Simulation summary

Q: What does PET-MAD-S 1.6+D3(BJ) (machine-learned potential) give for a freestanding sheet of NiTa2S5 [Cmcm, No. 63] (2-layer stack)?
A: The cleavage energy E_cl is 0.43 J m-2.

Task: estimate the PET-OMat-S (machine-learned potential) result for Ta_i^{0} in Ta2LuLaO8 [C2, No. 5] (24-atom simulation cell, with respect to the elemental phases).
Answer: E_form 4.74 eV

Task: estimate the DFT (PBEsol) result for the (0 1 0) surface plane of MnCd2S3 [Imm2, No. 44] (6.0 Å thick).
Answer: E_vac − E_VBM 4.87 eV

Q: What does DFT (PBEsol) give for the (1 0 0) surface plane of C54 TiGe2 (6.2 Å thick)?
A: The mean NN distance is 2.542 Å, the vertical distance between the film's topmost and bottommost nuclei is 5.046 Å and the smallest interatomic separation is 2.506 Å.

Q: What does DFT (r2SCAN) give for C15 Zn2Hf [Fd-3m, No. 227]?
A: The DOS near E_F (about ±0.4 eV) is 0.873 states/eV per atom.

Q: What does PBE+D3 give for the (11-20) surface plane of Hg2SeTe [R3m, No. 160] (4.5 Å thick)?
A: The E_vac − E_VBM is 5.10 eV.

Q: What does PET-OMat-S (machine-learned potential) give for the (0 1 0) surface plane of Cd2BeSSe2 [Imm2, No. 44] (6.1 Å thick)?
A: The E_surf is 0.36 J m-2.

Q: What does DFT (r2SCAN) give for the (1 0 0) surface plane of InNi2La2 [P4/mbm, No. 127] (3.8 Å thick)?
A: The mean NN distance is 2.519 Å, the vertical distance between the film's topmost and bottommost nuclei is 3.023 Å and the smallest interatomic separation is 2.445 Å.

Q: What does DFT (r2SCAN) give for Br_Se in HfSiSe [P4/nmm, No. 129] (biaxial ε_∥ = -1% on (001), doping level 1/16) (remark: doubtful: it relaxed to a cell whose proportions differ from the given one's by over 8%)?
A: The computed energy of the lowest unoccupied state relative to the highest occupied state is 0.000 eV.

Q: What does PBE+D3(BJ) give for 1T-SnSe2 [P-3m1, No. 164]?
A: The average volume per atom is 25.6 Å³ per atom.
In the lab, SnSe2 (P-3m1) shows a volume of 25.74 Å³/atom (diffraction).

Task: estimate the DFT (PBE) result for TiMg2GeO6 [R3, No. 146] (remark: doubtful).
Answer: harmonic mean of the directional hole effective masses 3.992 m0

Task: estimate the DFT-LDA result for MoTiN [I-4m2, No. 119].
Answer: DOS near E_F (about ±0.2 eV) 0.568 states/eV per atom

Q: What does MACE-MPA-0 (machine-learned potential) give for Sn2GeC3Si4 [Cm] (remark: doubtful: it relaxed to a cell whose proportions differ from the given one's by over 8%)?
A: The heat of formation is 0.29 eV atom⁻¹.

Task: estimate the r2SCAN+rVV10 result for Al3GaP2As2 [R3m].
Answer: highest zone-center phonon frequency of the computed cell 458.5 cm-1

Q: What does DFT (PBEsol) give for the (100) surface of AgBiSCl2 [Cmcm] (6.0 Å film)?
A: The mean NN distance is 2.484 Å, the vertical distance between the film's topmost and bottommost nuclei is 5.872 Å and the smallest interatomic separation is 2.385 Å.

Task: estimate the DFT-LDA result for V_Sb^{0} (site 1 of 3) in BiSb3Se3Te3 [Cm, No. 8] (30-atom simulation cell, with respect to the elemental phases) (remark: doubtful: it includes the strain energy of another functional's geometry).
Answer: E_form 2.02 eV

Q: What does PBE0@PBE give for S_Pt^{0} in cooperite (PtS) (biaxially strained by -0.75% in the (001) plane, cell of 32 atoms)?
A: The computed width of the largest electronic gap close to E_F is 1.790 eV and the computed energy of the lowest unoccupied state relative to the highest occupied state is 1.790 eV.
In the lab, undoped PtS (P42/mmc) shows a band gap of 0.64 eV (thermal gap).

Task: estimate the PBEsol+D3(BJ) result for In6Te3Se2S [P3m1, No. 156].
Answer: heat of formation -0.35 eV atom⁻¹

Q: What does PET-OMat-S+D3(BJ) (machine-learned potential) give for V_Sn^{0} (site 2 of 2) in Sn3HfO8 [C222, No. 21] (36-atom simulation cell, with respect to the elemental phases)?
A: The E_form is 11.83 eV.

Q: What does DFT (r2SCAN) give for the (0 1 0) surface plane of Zr2SiGe [P2_1/m, No. 11] (7.7 Å thick)?
A: The WF is 3.51 eV.

Q: What does DFT (PBE) give for the (0 1 0) surface plane of AlInN2 [Pmc2_1, No. 26] (5.8 Å thick)?
A: The E_vac − E_VBM is 5.11 eV.

Q: What does DFT-LDA give for Te_In^{0} in Ga3InTeSe3 [P3m1, No. 156] (-0.75% biaxial strain in the (0001) plane of the ordered structure, 32-atom supercell, referenced to the pure elements) (remark: doubtful: it includes the strain energy of another functional's geometry)?
A: The E_form is 2.21 eV.

Q: What does DFT (PBE) give for SnTiSr2O6 [Fm-3m, No. 225] (remark: doubtful: the cell and its end members may not have kept one structure)?
A: The energy of mixing ΔE_mix (reference states: SrTiO3 and SrSnO3, both in space group Pm-3m) is -2.693 meV atom⁻¹.

Q: What does DFT (r2SCAN) give for the (110) surface of GaSnTe2 [P4/mmm] (6.1 Å film)?
A: The WF is 4.45 eV.